{"compound": "Na2HgSiS4", "space_group": "I-42m", "method": "DFT-LDA", "average volume per atom [Å3/atom]": 23}
{"compound": "La6BiO12", "space_group": "R-3", "method": "HSE06 hybrid DFT", "average volume per atom [Å3/atom]": 16}
{"compound": "HfS3", "space_group": "P21/m", "system": "+4.5% uniaxial strain along [010]", "method": "PET-OMat-S+D3(BJ) (machine-learned potential)", "average volume per atom [Å3/atom]": 20}
{"compound": "Hf3TiPb2", "space_group": "Fmm2", "method": "DFT (PBEsol)", "average volume per atom [Å3/atom]": 22}
{"compound": "MgZnO2", "space_group": "P-4m2", "method": "r2SCAN meta-GGA", "average volume per atom [Å3/atom]": 12}
{"compound": "KLiTe", "space_group": "Pnma", "method": "DFT-LDA", "average volume per atom [Å3/atom]": 27, "experiment": "KLiTe (P4/nmm): volume = 30.12 Å³/atom (diffraction)"}
{"compound": "AlHf4N4", "space_group": "I4/m", "system": "at 16 GPa", "method": "DFT (PBEsol)", "average volume per atom [Å3/atom]": 11}
{"compound": "Hg4SSe2Te", "space_group": "Pmm2", "method": "Stillinger-Weber (force field)", "average volume per atom [Å3/atom]": 29}
{"compound": "NbRh", "space_group": "P2/m", "method": "PET-OMat-S (machine-learned potential)", "average volume per atom [Å3/atom]": 16, "experiment": "NbRh (P4/mmm): volume = 15.38 Å³/atom (diffraction)"}
{"compound": "Ga4AlBN6", "space_group": "R3", "system": "at 4 GPa", "method": "r²SCAN+D4", "average volume per atom [Å3/atom]": 10}
{"compound": "Ti3SnO8", "space_group": "P-43m", "method": "DFT (PBEsol)", "average volume per atom [Å3/atom]": 10}
{"compound": "NaAlSe2", "space_group": "C2", "method": "DFT-LDA", "average volume per atom [Å3/atom]": 35, "experiment": "NaAlSe2 (C2/c): volume = 24.88 Å³/atom (diffraction)"}
{"compound": "Ca4Zn", "space_group": "I4/m", "method": "HSE06 hybrid DFT", "average volume per atom [Å3/atom]": 36}
{"compound": "SrN3Cl", "space_group": "P21/m", "method": "BEEF-vdW", "average volume per atom [Å3/atom]": 18}
{"compound": "Hf2PtSeS3Te2", "space_group": "Cm", "method": "rVV10", "average volume per atom [Å3/atom]": 25}
{"compound": "BaClBr", "space_group": "P4/nmm", "method": "PET-OMAD-S (machine-learned potential)", "average volume per atom [Å3/atom]": 34}
{"compound": "WMoRuCu", "space_group": "Pmm2", "method": "MACE-MPA-0 (machine-learned potential)", "average volume per atom [Å3/atom]": 14}
{"compound": "Ge2Sn4SiC", "space_group": "Amm2", "system": "-0.8% uniaxial strain along [100]", "method": "r²SCAN+D3(BJ)-ATM", "average volume per atom [Å3/atom]": 25}
{"compound": "As4Se3", "space_group": "R-3m", "system": "at 4.5 GPa", "method": "r²SCAN+D3(BJ)", "average volume per atom [Å3/atom]": 21}
{"compound": "ZnHg6Te7", "space_group": "R3m", "method": "PET-OMAD-S (machine-learned potential)", "average volume per atom [Å3/atom]": 34}
{"compound": "Mg6ZnCd3", "space_group": "Cm", "method": "r2SCAN meta-GGA", "average volume per atom [Å3/atom]": 22}
{"compound": "AgF3", "space_group": "R-3c", "method": "DFT-LDA", "remark": "doubtful: it relaxed to a cell whose proportions differ from the given one's by over 8%", "average volume per atom [Å3/atom]": 12}
{"compound": "NiAs-type NbS", "method": "DFT (PBEsol)", "average volume per atom [Å3/atom]": 15, "experiment": "volume = 15.42 Å³/atom (diffraction)"}
{"compound": "ScCo3B2", "space_group": "P6/mmm", "method": "r2SCAN meta-GGA", "average volume per atom [Å3/atom]": 10, "experiment": "volume = 10.23 Å³/atom (diffraction)"}
{"compound": "SnGe3S2Se6", "space_group": "Pm", "method": "r²SCAN+D3(BJ)", "average volume per atom [Å3/atom]": 23}
{"compound": "NaRhS2", "space_group": "P-3m1", "method": "DFT (PBEsol)", "average volume per atom [Å3/atom]": 18}
{"compound": "V4NiGa", "space_group": "Cmmm", "method": "DFT (PBEsol)", "average volume per atom [Å3/atom]": 13}
{"compound": "TaTi3", "space_group": "I4/mmm", "method": "PET-MAD-S 1.6 (machine-learned potential)", "average volume per atom [Å3/atom]": 18}
{"compound": "Heusler ZrPd2Al", "system": "+1% biaxial strain in the (001) plane", "method": "DFT (PBEsol)", "average volume per atom [Å3/atom]": 16}
{"compound": "Ba2Te2SeS", "space_group": "P1", "system": "-2.4% biaxial strain in the (001) plane", "method": "DFT (PBEsol)", "average volume per atom [Å3/atom]": 34}
{"compound": "Ta2WCu", "space_group": "Fm-3m", "method": "MS2", "average volume per atom [Å3/atom]": 16}
{"compound": "CdLaLuSiO6", "space_group": "R3", "method": "optB86b-vdW", "average volume per atom [Å3/atom]": 12}